Calculations on ordered Ga0.5Al0.5P (space group P3m1, No. 156) (+2% biaxial strain parallel to (0001)) with PET-OMat-S+D3(BJ) (machine-learned potential) yield a ΔE vs. the undeformed cell of 9.548 meV per atom and an average in-plane stress (tensile positive) of 3.683 GPa.

With GGA-PBE, we obtain for hexagonal Li3P a volume per atom of 14.8 Å^3/atom. In experiments on Li3P (P63/mmc), the volume is 14.63 Å³/atom (167 K, diffraction).

Calculations on antifluorite Li2S (+3% biaxial strain parallel to (110)) with GGA-PBEsol yield a density of 1.615 g/cc and a lattice strain perpendicular to the (110) planes of -1.272 %. Experiment gives unstrained Li2S (Fm-3m) a density of 1.64 g/cm³.

Calculations on ordered Sc0.25Al0.75N (space group P3m1, No. 156) with LDA yield a calculated Eg of 2.97 eV.